Computed values

Formula, Symmetry, System, observed, Method, Remark, Result
As4 Ga3 In3 Sb2(010), "Cm, #8", film thickness 19.2 Å, -, PBEsol0, -, CBM depth below vacuum 3.8 eV
ZB InP, -, -, band gap 1.3 eV (300 K), revPBE+D3(BJ), -, calculated largest gap near E_F 0.473 eV; calculated highest occupied to lowest unoccupied eigenvalue gap 0.473 eV
Hf1 N4 Ti3, "Cmmm, #65", -, -, rev-vdW-DF2, -, N(E) within ~0.4 eV of E_F 0.402 states/eV per atom
Cd2 Hg1 Mg2 S5, "R3m, #160", -, -, PET-MAD-S 1.6 (machine-learned potential), -, Hill shear modulus 16.50 GPa; E_VRH 45.21 GPa; stiffness matrix element C11 84.94 GPa; stiffness matrix element C12 46.65 GPa; stiffness matrix element C13 41.27 GPa; stiffness matrix element C33 94.26 GPa
H2NiO2, P-3m1, "sheet, 4 layers", "bulk H2NiO2 (P-3m1): band gap 3.5 eV (powder, UV-Vis diffuse reflectance edge)", DFT-LDA, -, calculated band-gap energy 0.6 eV
Ti5C2N3, R-3m, -, -, DFT-LDA, -, N(E) within ~0.4 eV of E_F 0.325 states/eV per atom
Co1 Ni1 Pt1, "P3m1, #156", "neutral cobalt antisite on the platinum site, 27-atom supercell, referenced to the pure elements", -, r²SCAN, doubtful: it includes the strain energy of another functional's geometry, formation energy -0.2 eV
bulk Janus 3R-MoSSe, -, -, -, rev-vdW-DF2, -, heat of formation -0.9 eV/atom
Se1 Te1, "C2, #5", -, -, r2SCAN+D3(BJ), -, bulk modulus K 22 GPa
Hf1 Se4 Ti1, "C2/m, #12", -, -, GGA-PBEsol, -, N(E) within ~0.2 eV of E_F 0.218 states/eV per atom
Al1 O4 Ta1(010), "C2/c, #15", film thickness 5.0 Å, -, RPBE, -, ionization energy 6.6 eV
Hf2TaNbN4, P3m1, -, -, GGA-PBE, -, lattice parameter along the a axis 3.060 angstrom; unit-cell edge length c 11.03 angstrom
Ga2 S2 Te1(100), "I41md, #109", film thickness 10.8 Å, -, PBE+D3(BJ), doubtful: it includes the strain energy of another functional's geometry, surface formation energy 0.9 J/m^2
CuPt-ordered Ga2PAs, -, -, "GaP0.5As0.5 (alloy, F-43m): band gap 2.05 eV", r²SCAN, -, calculated band-gap energy 1.5 eV
Al2 O6 Sc1 Y1, "R3, #146", -, -, DFT-LDA, -, Hill shear modulus 94.72 GPa; E_VRH 245.1 GPa; stiffness matrix element C11 364.1 GPa; stiffness matrix element C12 163.0 GPa; stiffness matrix element C13 123.6 GPa; stiffness matrix element C33 267.5 GPa
Mo2 S7 Se1 Sn2, "P3m1, #156", "rhenium on the molybdenum site (site 1 of 2), 25% Re-doped", -, DFT-LDA, -, N(E) within ~0.4 eV of E_F 0.266 states/eV per atom
Mo1 Si4 W1, "Imma, #74", "germanium on the silicon site (next to 3 Mo, 5 Si and 2 W), site fraction 1/24", -, r²SCAN, doubtful: it includes the strain energy of another functional's geometry, substitution energy E_sub 0.7 eV
Pb6 S5 Se1, "P2/m, #10", -, -, BLYP, doubtful, CBM effective mass 0.17 m_0
Sn3S2Se4, P3m1, "neutral S vacancy (site 1 of 2), 36-atom cell, from the pure elements", -, PBE+D3(BJ), doubtful, formation energy 1.6 eV
In1 N2 Sc1, "P4/mmm, #123", -, -, GGA-PBEsol, -, calculated band-gap energy 0.4 eV
In1 Se1, "R3m, #160", -, "hole mass 0.17 m_e (γ, along c, photoluminescence)", PBE+D3(BJ), -, direction-averaged hole mass m_h (harmonic mean) 0.110 m_0
N2 Ta1 W1, "Pmm2, #25", "neutral tantalum antisite on the tungsten site, supercell of 32 atoms", -, GGA-PBEsol, -, N(E) within ~0.4 eV of E_F 0.358 states/eV per atom
cotunnite-type ZrO2, -, -, "ZrO2 (baddeleyite, P21/c): formation enthalpy -1100.6 kJ/mol", GGA-PBEsol, -, heat of formation -3.5 eV/atom
Mo1 Se1 Te1, "Pmn21, #31", "free-standing 2D crystal, 2 layers thick", -, r2SCAN+rVV10, -, N(E) within ~0.2 eV of E_F 0.251 states/eV per atom